Q: What does DFT-r2SCAN give for Zr6MnIn2 (No. 189)?
A: The average volume per atom is 21.6 A^3/atom.

Q: What does DFT-PBEsol give for Rb3Ag2AuCl6 (No. 12)?
A: The average volume per atom is 41.7 A^3/atom.

Q: What does DFT-PBEsol give for GeO2 (Pna21) (-0.5% uniaxial strain along [100])?
A: The average volume per atom is 15.5 A^3/atom.
When unstrained GeO2 (P42/mnm) is measured, the volume is 9.23 Å³/atom (diffraction).

Task: estimate the rVV10 result for Ga2S3 (No. 12).
Answer: average volume per atom 23.2 A^3/atom
In experiments on Ga2S3 (Cc), the volume is 21.34 Å³/atom (294 K, diffraction).

Task: estimate the PET-OMAD-S (machine-learned potential) result for SrZrSi2O7 (No. 5) (ε_biax = +2% in the (001) plane).
Answer: average volume per atom 13.1 A^3/atom
Experiment gives unstrained SrZrSi2O7 (P21/c) a volume of 13.28 Å³/atom (295 K, diffraction).

Q: What does r²SCAN+SOC give for CaCdCu4O6 (Pmm2)?
A: The average volume per atom is 12.0 A^3/atom.

Q: What does DFT-HSE06 give for Zr4RuCu (No. 65) (ε_biax = +1% in the (100) plane)?
A: The average volume per atom is 19.3 A^3/atom.

Q: What does HSE06+D3 give for AsCl2Br (No. 1)?
A: The average volume per atom is 36.3 A^3/atom.

Task: estimate the DFT-PBEsol result for Nb4Rh4Bi3Sb (No. 215).
Answer: average volume per atom 20.2 A^3/atom

Q: What does PET-OMAD-S (machine-learned potential) give for AuZn2Ga (R3m)?
A: The average volume per atom is 17.1 A^3/atom.

Q: What does PET-OMat-S (machine-learned potential) give for BaCa3Sn2Bi2 (No. 69)?
A: The average volume per atom is 32.4 A^3/atom.

Task: estimate the DFT-r2SCAN result for Sc4GaAl3N8 (No. 160).
Answer: average volume per atom 10.0 A^3/atom

Task: estimate the r²SCAN+D4 result for PSeCl (No. 156).
Answer: average volume per atom 22.1 A^3/atom

Task: estimate the DFT-PBEsol result for RbWF6 (No. 148).
Answer: average volume per atom 16.7 A^3/atom

Task: estimate the DFT (LDA) result for HfIrPdIn (No. 216).
Answer: average volume per atom 16.6 A^3/atom

Task: estimate the rev-vdW-DF2 result for SiS2 (No. 137).
Answer: average volume per atom 20.8 A^3/atom
As measured, SiS2 (I-42d) has a volume of 21.34 Å³/atom (diffraction).

Task: estimate the MACE-MPA-0 (machine-learned potential) result for Y2Sc3In2N7 (R3m).
Answer: average volume per atom 12.8 A^3/atom

Task: estimate the DFT-PBEsol result for MgGaAlSe3Te (No. 1).
Answer: average volume per atom 26.6 A^3/atom

Task: estimate the DFT-r2SCAN result for MgTiO3 (No. 36).
Answer: average volume per atom 10.3 A^3/atom
Experiment gives MgTiO3 (R-3) a volume of 10.25 Å³/atom (diffraction).

Q: What does r²SCAN+D3(BJ)-ATM give for La3BiSe3 (C2/m)?
A: The average volume per atom is 36.3 A^3/atom.

Q: What does MACE-MPA-0 (machine-learned potential) give for LaRhGe3 (No. 42)?
A: The average volume per atom is 20.3 A^3/atom.

Task: estimate the DFT-PBEsol result for Sc2P (P4/nmm).
Answer: average volume per atom 17.9 A^3/atom

Task: estimate the DFT-r2SCAN result for SrAgPO4 (No. 82).
Answer: average volume per atom 17.6 A^3/atom

Task: estimate the DFT-r2SCAN result for TiNbTa4C6 (No. 12).
Answer: average volume per atom 11.0 A^3/atom